{"formula": "CsSbN2", "sg": "Fd-3m, #227", "case": "at 1 GPa", "xc": "DFT-HSE06", "computed min. direct gap [eV]": 1.540}
{"formula": "Ir2As3N", "sg": "P21", "case": "on the lattice of Ir2P3N", "xc": "DFT-r2SCAN", "average nearest-neighbor distance ⟨d_NN⟩ [Å]": 2.130}
{"formula": "YInCl6", "sg": "C2/c, #15", "xc": "DFT (LDA)", "computed band gap [eV]": 3.46}
{"formula": "Ba2MnZnO2SeS", "sg": "P3m1, #156", "xc": "DFT-PBEsol", "hole effective mass (harmonic mean over directions) [m₀]": 0.475, "largest single-site spin moment (m_max) [μB]": 4.199}
{"formula": "Ba2BiTaO6", "sg": "C2/m", "case": "-4.5% uniaxial strain along [010]", "xc": "DFT-r2SCAN", "electron effective mass m* [m₀]": 0.50}
{"formula": "Al2Co5Ni", "sg": "I4/mmm, #139", "xc": "DFT (LDA)", "lowest optical-branch frequency at the BZ center (negative for an imaginary mode) [cm^-1]": 53.43}
{"formula": "Co7Ni2Cu", "sg": "P3m1, #156", "xc": "SevenNet-l3i5 (machine-learned potential)", "remark": "without LO-TO splitting", "ω_max(Γ) [cm^-1]": 352}
{"formula": "CdSe", "sg": "Fm-3m, #225", "case": "-1.5% [001] uniaxial strain", "xc": "DFT-r2SCAN", "volume per atom [Å3/atom]": 22.9, "experiment": "unstrained CdSe (P63mc): volume = 28.05 Å³/atom (diffraction)"}